At the r2SCAN level, WMoTa2S8 in P3m1 (-0.5% biaxial strain in the (0001) plane) shows a calculated E_gap of 0.0 eV.

According to WC, ordered PbS0.5Se0.5 in P4/nmm (biaxial ε∥ = -1.5%, (001) plane) (remark: doubtful: the result may owe much to the strain of another method's geometry) has a calculated smallest valence-to-conduction band gap at the same k-point of 0.180 eV. Experimentally, unstrained PbS0.5Se0.5 (alloy, Fm-3m) has a band gap of 0.33 eV (300 K).

At the PET-OMAD-S (machine-learned potential) level, Al4P3Bi in Amm2 shows a formation energy per atom of -0.3 eV/atom.

At the PBE level, Sn3As4 in P6_3/m shows an a-axis length of 11.21 angstrom, a cell length c of 4.332 angstrom, a density ρ of 4.618 g/cm³, a nearest-neighbor distance averaged over all atoms of 2.677 angstrom and a shortest Sn–X distance (X any atom) of 2.661 angstrom.